{"compound": "Fe4MoRh", "space_group": "F-43m", "method": "GGA-PBEsol", "remark": "doubtful", "atomic volume [Å^3/atom]": 11.7}
{"compound": "Ge2Sn", "space_group": "I-4m2", "method": "MACE-MPA-0 (machine-learned potential)", "atomic volume [Å^3/atom]": 26.9}
{"compound": "ordered GaP0.5Sb0.25As0.25", "space_group": "Pm", "method": "LDA", "atomic volume [Å^3/atom]": 22.3}
{"compound": "F6HgLiRb", "space_group": "P312", "method": "GGA-PBEsol", "atomic volume [Å^3/atom]": 17.3}
{"compound": "marrite (AgAsPbS3)", "experiment": "volume = 22.90 Å³/atom (diffraction)", "method": "GGA-PBEsol", "atomic volume [Å^3/atom]": 22.4}
{"compound": "BaS3Sr2", "space_group": "C2/c", "method": "HSE", "atomic volume [Å^3/atom]": 29.3}
{"compound": "PtS2", "space_group": "C2/m", "experiment": "PtS2 (P-3m1): volume = 18.26 Å³/atom (diffraction)", "method": "HSE06+D3", "atomic volume [Å^3/atom]": 19.2}
{"compound": "AuC2Co2La4Pd", "space_group": "I4/mmm", "method": "PET-OMat-S (machine-learned potential)", "atomic volume [Å^3/atom]": 20.8}
{"compound": "As2Ba2Mn2N", "space_group": "C2/m", "method": "GGA-PBEsol", "atomic volume [Å^3/atom]": 20.0}
{"compound": "Ag2Cu2Te4Ti", "space_group": "C2", "method": "PET-OMat-S (machine-learned potential)", "atomic volume [Å^3/atom]": 26.9}
{"compound": "Co2Cu2Pt", "space_group": "Immm", "method": "EAM (force field)", "atomic volume [Å^3/atom]": 11.8}
{"compound": "InPd6Zr", "space_group": "P4/mmm", "method": "r²SCAN", "atomic volume [Å^3/atom]": 16.0}
{"compound": "BaCo2O3", "space_group": "P2/m", "method": "r²SCAN", "atomic volume [Å^3/atom]": 14.7}
{"compound": "CrRh2", "space_group": "Cmcm", "method": "GGA-PBEsol", "atomic volume [Å^3/atom]": 12.7}
{"compound": "ordered Ti0.75Hf0.25", "space_group": "Cmcm", "method": "r²SCAN", "atomic volume [Å^3/atom]": 18.6}
{"compound": "Ni2ZnAl2", "space_group": "P-3m1", "method": "PET-OMat-S (machine-learned potential)", "atomic volume [Å^3/atom]": 13.9}
{"compound": "stannite CuInS4Zn2", "space_group": "I-42m", "method": "vdW-DF3-opt1", "atomic volume [Å^3/atom]": 20.1}
{"compound": "C3Si4Sn", "space_group": "Cm", "method": "GGA-PBEsol", "atomic volume [Å^3/atom]": 13.7}
{"compound": "Au5Cu6Zn", "space_group": "Immm", "method": "r²SCAN+D4", "atomic volume [Å^3/atom]": 14.1}
{"compound": "N4YZr4", "space_group": "I4/m", "method": "r²SCAN+D3(BJ)-ATM", "atomic volume [Å^3/atom]": 13.9}
{"compound": "CaIrP", "space_group": "I41md", "method": "GGA-PBEsol", "atomic volume [Å^3/atom]": 18.8}
{"compound": "LiRbS2Zn", "space_group": "I-4m2", "method": "HSE", "atomic volume [Å^3/atom]": 22.0}
{"compound": "CoNi3Si4Y2", "space_group": "P-4m2", "method": "GGA-PBEsol", "atomic volume [Å^3/atom]": 14.3}
{"compound": "Cd2HgS3", "space_group": "Cmc21", "method": "r²SCAN+D3(BJ)-ATM+SOC", "atomic volume [Å^3/atom]": 25.2}
{"compound": "Ni3Fe2Pt", "space_group": "P1", "method": "EAM (force field)", "atomic volume [Å^3/atom]": 11.3}
{"compound": "BiCuO2", "space_group": "C2/m", "method": "SevenNet-0+D3(BJ) (machine-learned potential)", "atomic volume [Å^3/atom]": 17.2}
{"compound": "Au2CdO4", "space_group": "I41/a", "method": "HSE", "atomic volume [Å^3/atom]": 12.8}
{"compound": "Bi4CeLaLi6", "space_group": "C2/m", "method": "MACE-MPA-0 (machine-learned potential)", "atomic volume [Å^3/atom]": 24.2}
{"compound": "Al5TaTi4", "space_group": "P4/mmm", "method": "SevenNet-l3i5 (machine-learned potential)", "atomic volume [Å^3/atom]": 16.4}
{"compound": "AsSn2Te", "space_group": "R3m", "method": "PET-MAD-S 1.6 (machine-learned potential)", "atomic volume [Å^3/atom]": 29.3}
{"compound": "C3NTi2Zr2", "space_group": "R-3m", "method": "r²SCAN", "atomic volume [Å^3/atom]": 11.5}
{"compound": "In2MgSe2Te2", "space_group": "C2", "method": "GGA-PBEsol", "atomic volume [Å^3/atom]": 31.3}